First-principles data

crystal & symmetry & theory & remark & result & experiment \\
\hline
Ba₂Eu₂Sb₂O & I4/mmm & r²SCAN+rVV10 & the magnetic order is undecided & total magnetic moment per atom 2.0 μB/atom & - \\
AlNbCl₈ & Cmcm & r²SCAN+rVV10 & - & crystallographic density Dx 2.52 g/cm^3; energy above the lowest-energy combination of other phases 20 meV/atom; E_coh 3.77 eV per atom & - \\
CoMn2F6 & P42/mnm & r²SCAN+U & - & cell volume per atom 13 Å^3/atom & - \\
Cu2PtTe2I2 & P-3m1 & r²SCAN+rVV10 & - & formation energy from the elements -0.3 eV per atom & - \\
ScMgGe & I4/mmm & DFT-r2SCAN & - & modulus of rigidity 57 GPa; modulus of elasticity 138 GPa & - \\
tetragonal BaMoO₄ & - & DFT-HSE06 & - & total magnetic moment per atom 0.0 μB/atom & - \\
CsClO4 & P42/nmc & DFT-r2SCAN & - & crystallographic density Dx 3.20 g/cm^3; energy above the lowest-energy combination of other phases 20 meV/atom; E_coh 2.97 eV per atom & CsClO4 (Pnma): density 3.327 g/cm³ (298 K) \\
Rb₄Ti₃F₁₂ & I4/mmm & r²SCAN+U & - & cell volume per atom 16 Å^3/atom & - \\
Cr₂V₃O₆ & C2 & r²SCAN+U & - & crystallographic density Dx 5.22 g/cm^3; energy above the lowest-energy combination of other phases 73 meV/atom; DOS(EF) 0.37 per eV per atom & - \\
RbBS₂ & R3̄c & DFT-HSE06 & - & calculated VBM–CBM gap 3.9 eV & - \\
tetragonal CsN₃ & - & r²SCAN+rVV10 & - & formation energy from the elements -0.3 eV per atom & formation enthalpy -19.66 kJ/mol (298.15 K, National Bureau of Standards evaluation of thermochemical measurements) \\
suredaite (PbSnS₃) & - & r²SCAN+rVV10 & - & crystallographic density Dx 5.71 g/cm^3; E_coh 3.72 eV per atom & density 5.96 g/cm³ (orthorhombic) \\
CaCoN & P42/mmc & DFT-r2SCAN & - & total magnetic moment per atom 0.0 μB/atom & - \\
MnAsTe & P2₁3 & DFT-r2SCAN & - & formation energy from the elements -0.3 eV per atom & - \\
LuHS₂ & Cmc2₁ & r²SCAN+rVV10 & - & crystallographic density Dx 4.59 g/cm^3; energy above the lowest-energy combination of other phases 27 meV/atom; E_coh 4.75 eV per atom & - \\
Li₅Mn₂BiP₂ & I4/mmm & DFT-r2SCAN & - & crystallographic density Dx 4.04 g/cm^3; energy above the lowest-energy combination of other phases 35 meV/atom; E_coh 3.02 eV per atom; DOS(EF) 0.11 per eV per atom & - \\
CuPSe & Pnma & r²SCANh & - & formation energy from the elements -0.2 eV per atom & - \\
GdTaC₂ & R3̄m & DFT-r2SCAN & - & largest local moment 6.92 Bohr magnetons; saturation magnetisation μ_0M_s 0.00 T; magnitude of the spin polarisation of the Fermi-level density of states 0.0 %; energy of the lowest non-ferromagnetic order relative to the ferromagnetic state -3 meV per magnetic atom & - \\
AlPO4·6H2O & P63mc & r²SCAN+rVV10 & - & total magnetic moment per atom 0.0 μB/atom & - \\
AlRuO₄ & C2/m & DFT-r2SCAN & - & formation energy from the elements -2.0 eV per atom & - \\
Li₃AlP₂ & Ibam & LAK & - & crystallographic density Dx 1.82 g/cm^3; energy above the lowest-energy combination of other phases -67 meV/atom & Li3AlP2 (orthorhombic): density 1.866 g/cm³ (calculated from X-ray cell) \\
Ca₃In₂Si₃O₁₂ garnet & - & DFT-r2SCAN & - & formation energy from the elements -2.9 eV per atom & - \\
K₄PtO₄ & C2/m & DFT-r2SCAN & - & cell volume per atom 19 Å^3/atom & - \\
Na₂Be₂O₃ & I2₁3 & the Bethe-Salpeter equation (on r²SCAN's bands) & - & BSE binding energy of the lowest singlet exciton 1.146 eV; energy of the first bright exciton relative to the lowest singlet exciton 333 meV; total oscillator strength of the lowest bright exciton 1.24 per nm³; f_osc (first bright exciton, optimal polarization) 1.2 per nm³; E(S1) − E(T1) 151.2 meV & - \\